Computed values

crystal	symmetry	system	theory	result	expt.
wurtzite Si$_{0.5}$Ge$_{0.5}$	-	-	revPBE	shear modulus (VRH average) 54.30 GPa; VRH Young's modulus 129.9 GPa; elastic tensor component C$_{11}$ 152.1 GPa; elastic tensor component C$_{12}$ 37.09 GPa; elastic tensor component C$_{13}$ 22.86 GPa	-
InN$_{2}$Y	P4/mmm	-	PET-OMAD-S (machine-learned potential)	volume per atom 13.6 A^3/atom	-
Ga3PO7	R3m	+3% biaxial strain in the (0001) plane	DFT-PBE	cell parameter a 8.265 Å; cell parameter along the c axis 6.650 Å; mass density 4.458 g/cm³; average nearest-neighbor distance 1.749 Å; shortest center-to-vertex distance in the O coordination polyhedron 1.534 Å; longest O bond length in the first coordination shell 1.939 Å	unstrained Ga3PO7 (R3m): a = 7.897, c = 6.757 Å (293 K, diffraction), density = 4.807 g/cm³ (single crystal, 293 K, X-ray density, single-crystal XRD)
Fe9NiPtPd	Pm	-	PET-OMat-S (machine-learned potential)	shear modulus (VRH average) 42.76 GPa; VRH Young's modulus 116.6 GPa; Poisson's ratio from the Hill-averaged bulk and shear moduli 0.363; longitudinal wave speed c$_{L}$ in a polycrystal 4.565 km/s; polycrystalline transverse sound velocity 2.116 km/s; θ$_{D}$ from elastic constants 305.8 K	-
AuGaSTe	R3m	at 1.5 GPa	PBE+D3(BJ)	mean density of states in a window of roughly ±0.2 eV centred on E$_{F}$ 0.114 states/eV per atom	-
ordered Cd$_{0.5}$Zn$_{0.5}$WO$_{4}$	P2	ε$_{biax}$ = +0.8% in the (100) plane	PET-MAD-S 1.6 (machine-learned potential)	energy difference ΔE with respect to the unstrained lattice 0.935 meV atom⁻¹; average in-plane normal stress (+ tensile, − compressive) 1.574 GPa	-
ordered InSb$_{0.25}$As$_{0.5}$P$_{0.25}$	P-42m	ε$_{biax}$ = -3% in the (110) plane	SevenNet-0 (machine-learned potential)	volume per atom 29.6 A^3/atom	-
HMnO$_{2}$	P2$_{1}$/c	uniaxial strain ε = +1.5% along [100]	DFT (LDA)	total magnetic moment per atom 0.50 μB/atom	-